Calculated properties

| Formula | Symmetry | System | Theory | Remark | Result | experimental value |
|---|---|---|---|---|---|---|
| CdZn2Sn3N6 | C222, no. 21 | - | r2SCAN+rVV10 | - | volume per atom 14.0 Å³/atom | - |
| Na2MgB4C4 | P2/c, no. 13 | - | G0W0 from r2SCAN | - | calculated fundamental band gap from G₀W₀ 2.02 eV | - |
| RbNb3O8 | P21/m | - | DFT-HSE06 | - | volume per atom 15.7 Å³/atom | - |
| Pt2As | P6_3/mmc, no. 194 | - | DFT-r2SCAN | - | heat of formation -0.29 eV/atom | - |
| Cu10Al10Te3S17 | Pm | - | SCAN | - | calculated Eg 0.98 eV | - |
| (110) CaAl2ON2 surface | Cmc2_1, no. 36 | - | DFT-r2SCAN | - | E_surf 1.50 J m-2 | - |
| La2MgMoO6 | P2_1/c, no. 14 | element: O | r2SCAN+U | - | surface oxygen vacancy formation energy 4.14 eV | - |
| (11-1) NbSbO5 surface | Cc, no. 9 | - | DFT-r2SCAN | may be polar | E_surf 1.22 J m-2 | - |
| (001) HgGa2Se2S2 surface | P-4m2, no. 115 | - | r2SCAN+rVV10 | - | ionization energy (IE) calculated with a semilocal XC functional 6.60 eV; electron affinity at the semilocal level 6.02 eV | - |
| U5Ge3 | I4/mcm, no. 140 | - | DFT-r2SCAN | - | density ρ 12.22 g cm⁻³; energy above the convex hull of competing phases 68 meV/atom; cohesive energy 5.14 eV/atom; electronic DOS g(EF) 1.23 per eV per atom | - |
| Co8Mn7CrS16 | P-4 | - | DFT-r2SCAN | - | density ρ 3.81 g cm⁻³; energy above the convex hull of competing phases 35 meV/atom; cohesive energy 4.26 eV/atom | - |
| Rb2Sr2Ca5 | Cmcm, no. 63 | - | r2SCAN+rVV10 | - | magnetic moment 0.05 μ_B/atom | - |
| Sr6Si2O9Te | Fm-3m | (331) surface | the study of adsorption in HSE06+D4 (starting from r2SCAN's structures) | - | HSE06+D4 adsorption energy of hydrogen -1.39 eV | - |
| (100) Cu2GeTe2S surface | Imm2, no. 44 | - | DFT-r2SCAN | - | E_surf 0.34 J m-2 | - |
| lanthanum niobate | Pbcn, no. 60 | - | r2SCAN+rVV10 | - | magnetic moment 0.00 μ_B/atom | - |
| VTe4 | P4/mcc | - | DFT-HSE06 | - | calculated minimum direct energy gap 0.64 eV | - |
| 3R-CuRhO2 | - | - | r2SCAN+U | - | magnetic moment 0.00 μ_B/atom | - |
| Li2Nb3Ga7O2 | Pmma, no. 51 | - | DFT-r2SCAN | - | volume per atom 13.9 Å³/atom | - |
| Rb2B3C22 | Cmmm, no. 65 | - | DFT-r2SCAN | - | density ρ 1.95 g cm⁻³; energy above the convex hull of competing phases 28 meV/atom; cohesive energy 7.01 eV/atom; electronic DOS g(EF) 0.01 per eV per atom | - |
| phosphorus pentoxide | P321, no. 150 | - | DFT-r2SCAN | - | volume per atom 10.0 Å³/atom | P2O5 (Pnma): volume 11.50 Å³/atom (233 K, diffraction) |
| Hf2O(AsO4)2 | Cmce | - | DFT-r2SCAN | - | density ρ 5.89 g cm⁻³; energy above the convex hull of competing phases 15 meV/atom; cohesive energy 5.85 eV/atom | - |
| KIn3Cr2V2Cl12 | C2, no. 5 | - | DFT-r2SCAN | - | heat of formation -1.43 eV/atom | - |
| (10-17) SrTi(BO3)2 surface | R-3, no. 148 | - | r2SCAN+rVV10 | - | E_surf 0.97 J m-2 | - |
| FeInTeO6 | P321, no. 150 | - | r2SCAN+rVV10 | - | shear modulus G 75 GPa; Young's modulus E 198 GPa | - |